Crystal & Space group & Case & Method & Remark & Result & lab value \\
\hline
Co₆FeMnSi₈ & R3, no. 146 & - & DFT (PBE) & - & density of states within about 0.4 eV of the Fermi level 0.599 states/eV per atom; spin polarisation near the Fermi level -25.84 %; largest spin moment on one atom 0.512 μB & - \\
w-boron nitride & P6₃mc, no. 186 & uniaxially strained by +1.5% along [0001] & non-SCC DFTB (tight binding) & - & volume 6.5 Å³ per atom & unstrained BN (F-43m): volume = 5.91 Å³/atom (diffraction) \\
CoNiGeSi & Pmc21 & - & DFT (PBE) & - & density of states within about 0.2 eV of the Fermi level 0.357 states/eV per atom & - \\
ScInSe2Te & - & sheet & HSE06 hybrid DFT & - & computed smallest direct gap 2.069 eV & - \\
ordered InP₀.₅As₀.₅ & P4̄m2, no. 115 & uniaxially strained by +3% along [001] & GFN1-xTB (tight binding) & - & lowest optical phonon at the zone centre (negative if imaginary) 36.41 cm⁻¹ & - \\
Ti₂PbBaO₆ & Pm, no. 6 & - & DFT (PBE) & - & mean electron mass 0.82 electron masses & - \\
AlCu₂ScO₄ & P3̄m1, no. 164 & - & DFT-LDA & - & shear modulus (Hill average) 60.59 GPa; Young's modulus (Hill average) 162.9 GPa; elastic constant C11 250.7 GPa; elastic constant C12 87.49 GPa; elastic constant C13 117.3 GPa; elastic constant C33 516.0 GPa & - \\
GeZrO₄ & Cmmm, no. 65 & - & DFT (PBEsol) & doubtful; without LO-TO splitting & top optical phonon 781 cm⁻¹ & GeZrO4 (I41/a): highest zone-centre phonon = 802 cm⁻¹ (powder, Raman spectroscopy) \\
InSc₆YN₈ & C2/m, no. 12 & uniaxially strained by +2.4% along [001] & DFT (PBE) & - & longest distance from N to its first shell of neighbours 2.407 Å; mean transverse strain -0.587 % & - \\
Ag2InAlSe4 & Ama2 & - & DFT (PBEsol) & - & energy of formation -0.43 eV per atom & - \\
Pd2CuPb & P-6m2 & at 4 GPa & r2SCAN meta-GGA & - & volume 17.1 Å³ per atom & - \\
ordered Sn₀.₂₅Ge₀.₅Si₀.₂₅O₂ & C2/m, no. 12 & uniaxially strained by -0.5% along [001] & rigid-ion Morse (force field) & - & volume 9.7 Å³ per atom & - \\